According to r²SCAN+rVV10, AlNaO4Si [Pca21] has a V/N of 12.9 Å^3/atom. As measured, it has a volume of 13.26 Å³/atom (diffraction).
According to r²SCAN, CsGaOBr2 [Pnma] has a V/N of 34.3 Å^3/atom.
At the r²SCAN level, Al4OsRe4 [I4/mmm] shows a V/N of 14.0 Å^3/atom.
At the r²SCAN level, titanium phosphide [P-6m2] shows a V/N of 15.8 Å^3/atom.
According to vdW-DF-cx, cubic potassium hexafluorosilicate has a V/N of 14.9 Å^3/atom. When it is measured, the volume is 14.99 Å³/atom (diffraction).
At the r²SCAN+rVV10 level, FHNaRb [P4/nmm] shows a V/N of 18.8 Å^3/atom.
At the PBEsol level, Ge2Li2Sr [I4/mmm] shows a V/N of 21.1 Å^3/atom.
According to r²SCAN, dititanium oxide [Pnnm] has a V/N of 12.1 Å^3/atom.
According to r²SCAN, CdCsLuSe3 [Cmcm] has a V/N of 31.2 Å^3/atom.
At the r²SCAN level, C3Li2N6Th [P63/mcm] shows a V/N of 12.8 Å^3/atom.
At the r²SCAN level, indium antimonate [P2/c] shows a V/N of 12.1 Å^3/atom.
According to r²SCAN, potassium aluminum molybdate [P-4] has a V/N of 20.9 Å^3/atom.
According to r²SCAN, Sc2Tc [I4/mmm] has a V/N of 20.1 Å^3/atom.
According to r²SCAN+rVV10, Cu3TiTe4 [P-43m] has a V/N of 25.2 Å^3/atom.
At the r²SCAN level, ordered Hf0.5Zr0.5N [P63/mmc] shows a V/N of 11.9 Å^3/atom.
According to PBEsol, Al2BaPt2 [I4/mmm] has a V/N of 20.7 Å^3/atom.
According to r²SCAN, AsGaOSr [P63mc] has a V/N of 20.7 Å^3/atom.
At the r²SCAN level, AsLaNNi [P4/nmm] shows a V/N of 18.4 Å^3/atom.
According to r²SCAN, ScTi3Fe8Si4 [Pm-3m] has a V/N of 11.5 Å^3/atom.
According to r²SCAN, CuGa3P2S2 [Pmn21] has a V/N of 19.5 Å^3/atom.
At the PBEsol level, MgNiN [P-6m2] shows a V/N of 13.5 Å^3/atom.
At the r²SCAN+rVV10 level, H4Li2Mg [Pbam] shows a V/N of 9.3 Å^3/atom.
At the r²SCAN+rVV10 level, alpha-gallium fluoride shows a V/N of 11.1 Å^3/atom. Measurements on it find a volume of 11.77 Å³/atom (293 K, diffraction).
At the r²SCAN level, ScNi2Si2 [I4/mmm] shows a V/N of 13.7 Å^3/atom.